Calculated properties

Crystal	Space group	Case	Theory	Result	lab value
CsCoSiO₄	Pna2₁	-	PBE+U	unit cell dimension a 9.417 angstrom; lattice constant b 9.571 angstrom; c 5.485 angstrom	-
Sb₂SeTe₂	R3m	biaxially strained by -0.8% in the (0001) plane	PBE+D3(BJ)	unit cell dimension a 4.160 angstrom; c 29.36 angstrom; theoretical density 6.540 g/cm^3; ⟨dNN⟩ 2.946 angstrom; smallest first-neighbour distance of tellurium 2.976 angstrom; first-shell Te bond distance (max.) 3.164 angstrom	-
Sc₂Cd₃SnO₈	Cm	-	r2SCAN meta-GGA	unit cell dimension a 18.43 angstrom; lattice constant b 3.363 angstrom; c 6.381 angstrom; theoretical density 5.726 g/cm^3; ⟨dNN⟩ 2.085 angstrom; β (conventional cell) 98.81 degrees	-
Sc₂Ge₂Se₅	-	isolated sheet	DFT-LDA	unit cell dimension a 3.836 angstrom; ⟨dNN⟩ 2.665 angstrom; thickness t measured between outermost atomic centres 12.57 angstrom; smallest first-neighbour distance of selenium 2.567 angstrom; first-shell Se bond distance (max.) 2.819 angstrom	-
Ta₃Al₃C₅	P6₃/mmc	-	DFT (PBEsol)	unit cell dimension a 3.240 angstrom; c 26.64 angstrom; theoretical density 9.377 g/cm^3; ⟨dNN⟩ 2.080 angstrom; smallest first-neighbour distance of carbon 1.871 angstrom; first-shell C bond distance (max.) 2.251 angstrom	-
ErY3Cr16P4	P6/mmm	-	DFT (PBE)	unit cell dimension a 5.128 angstrom; c 15.30 angstrom	-
Ta₅N₆	P6₃/mcm	-	DFT (PBEsol)	unit cell dimension a 5.171 angstrom; c 10.35 angstrom; theoretical density 13.70 g/cm^3; ⟨dNN⟩ 2.138 angstrom; smallest first-neighbour distance of nitrogen 2.126 angstrom; first-shell N bond distance (max.) 2.189 angstrom	a = 5.176, c = 10.353 Å (diffraction)
In	I-43m	-	DFT (PBE)	unit cell dimension a 11.74 angstrom; theoretical density 6.830 g/cm^3; ⟨dNN⟩ 3.181 angstrom; minimum In–neighbor distance d_min 3.112 angstrom	In (face-centred tetragonal, I4/mmm): density 7.3 g/cm³ (293 K)
ordered W₀.₅Mo₀.₅N	P3m1	-	r2SCAN meta-GGA	unit cell dimension a 2.848 angstrom; c 23.02 angstrom; theoretical density 12.64 g/cm^3; ⟨dNN⟩ 2.158 angstrom; smallest first-neighbour distance of tungsten 2.125 angstrom; first-shell W bond distance (max.) 2.259 angstrom	-
ordered W₀.₅Mo₀.₅S₂	P-6m2	biaxially strained by -1% in the (0001) plane	PBE+D3(BJ)	unit cell dimension a 3.120 angstrom; c 12.14 angstrom; theoretical density 6.623 g/cm^3; ⟨dNN⟩ 2.397 angstrom; smallest first-neighbour distance of molybdenum 2.393 angstrom; first-shell Mo bond distance (max.) 2.393 angstrom	-
Zr₂N₂S	P6₃/mmc	P = 4.5 GPa	DFT (PBEsol)	unit cell dimension a 3.567 angstrom; c 12.58 angstrom; theoretical density 5.809 g/cm^3; ⟨dNN⟩ 2.237 angstrom; smallest first-neighbour distance of sulfur 2.764 angstrom; first-shell S bond distance (max.) 3.074 angstrom	Zr2N2S (P63/mmc) at ambient pressure: a = 3.602, c = 12.817 Å (powder, diffraction)
ordered Hf₀.₆₂₅Zr₀.₃₇₅N	Cm	uniaxially strained by -2% along [010]	DFT (PBEsol)	unit cell dimension a 10.67 angstrom; lattice constant b 3.128 angstrom; c 11.12 angstrom; theoretical density 11.63 g/cm^3; ⟨dNN⟩ 2.232 angstrom; smallest first-neighbour distance of zirconium 2.257 angstrom	-
NbVO₅	Cm	P = 4 GPa	DFT (PBEsol)	unit cell dimension a 12.24 angstrom; lattice constant b 3.674 angstrom; c 3.918 angstrom; theoretical density 4.221 g/cm^3; ⟨dNN⟩ 1.766 angstrom; smallest first-neighbour distance of oxygen 1.605 angstrom	-
TiZr₂Al	R-3m	uniaxially strained by -0.8% along [11-20]	DFT (PBE)	unit cell dimension a 4.850 angstrom; c 11.80 angstrom; theoretical density 5.372 g/cm^3; ⟨dNN⟩ 2.944 angstrom; smallest first-neighbour distance of aluminum 2.955 angstrom; first-shell Al bond distance (max.) 2.959 angstrom	-
HfZrN	Cmmm	-	DFT (PBE)	unit cell dimension a 7.545 angstrom; lattice constant b 7.685 angstrom; c 3.280 angstrom; theoretical density 9.910 g/cm^3; ⟨dNN⟩ 2.247 angstrom; smallest first-neighbour distance of zirconium 2.269 angstrom	-
Pb2NiVO6	C2/m	-	PBE+U	unit cell dimension a 9.603 angstrom; lattice constant b 5.555 angstrom; c 5.596 angstrom; β (conventional cell) 125.3 degrees	-